First-principles data

monoclinic Bi2RuFeO6 (space group Cm) / PBE / volume 14 Å^3/atom
CGeSi14 (space group P-42m) / PET-OMAD-S (machine-learned potential) / volume 19 Å^3/atom
karrooite (MgTi2O5) (space group Cmcm) / GFN1-xTB (tight binding) / volume 10 Å^3/atom [experiment: volume = 11.37 Å³/atom (diffraction)]
cubic perovskite CaSnO3 (space group Pm-3m) / SCAN / volume 13 Å^3/atom [experiment: volume = 12.28 Å³/atom (diffraction)]
orthorhombic In2GaP3 (space group Imm2), under uniaxial strain of +0.8% in the [010] direction / PET-OMAD-S (machine-learned potential) / volume 24 Å^3/atom
K3Na3Cu6As4 (space group Cm), -1.5% biaxial strain in the (001) plane / PBEsol / volume 21 Å^3/atom
orthorhombic V9FeO15F5 (space group Amm2) / PBE+U / volume 11 Å^3/atom
tetragonal Sc2AgCu (space group P4mm) / PET-MAD-S 1.6 (machine-learned potential) / volume 19 Å^3/atom